Nb3MoRu2 in P4/mmm
functional: DFT-r2SCAN
mean atomic volume: 16.1 Å^3/atom

LaIr$_{3}$Ni$_{2}$ in P6/mmm, #191
functional: MACE-MPA-0 (machine-learned potential)
lowest Γ-point phonon frequency excluding acoustic modes (imaginary reported as negative): 70.84 cm⁻¹

Co$_{5}$Si$_{3}$ in Cmmm, #65, lattice fixed to that of Co$_{5}$Ge$_{3}$
functional: DFT (LDA)
density of states N(E) averaged over approximately E$_{F}$ ± 0.2 eV: 0.695 states/eV per atom
largest atomic spin magnetic moment: 0.000 Bohr magnetons

Li$_{2}$SnO$_{3}$ (lithium stannate) in Cmc2$_{1}$, #36
functional: DFT-PBEsol
static relative permittivity: 7.9

Fe$_{5}$Ge in P$\bar{3}$m1, #164, biaxial ε$_{∥}$ = -1%, (11$\bar{2}$0) plane
functional: DFT-PBEsol
out-of-plane strain normal to (11$\bar{2}$0): 0.723 %

ZrCuSiP in P4/nmm, #129
functional: GAM
enthalpy of formation: -0.62 eV per atom

B2 LuZn in Pm-3m, -2.4% biaxial strain in the (001) plane
functional: DFT-PBEsol
mean atomic volume: 19.8 Å^3/atom
measured: unstrained LuZn (Pm-3m): volume 21.27 Å³/atom (diffraction)

MgCr$_{3}$VSe$_{8}$ in R3m, #160
functional: DFT-HSE06
largest atomic spin magnetic moment: 3.143 Bohr magnetons